crystal & symmetry & theory & volume [A^3/atom] & measured \\
\hline
NaAlSi$_{2}$O$_{6}$ jadeite & - & r2SCAN & 10.1 & volume = 10.05 Å³/atom (268 K, diffraction) \\
Rb$_{2}$Au$_{7}$As$_{4}$ & No. 5 & PBE & 29.8 & - \\
FeTcI$_{6}$ & No. 6 & r²SCAN+rVV10 & 36.6 & - \\
LiLa$_{2}$RuO$_{6}$ & No. 86 & r2SCAN & 12.1 & LiLa2RuO6 (P21/c): volume = 12.20 Å³/atom (diffraction) \\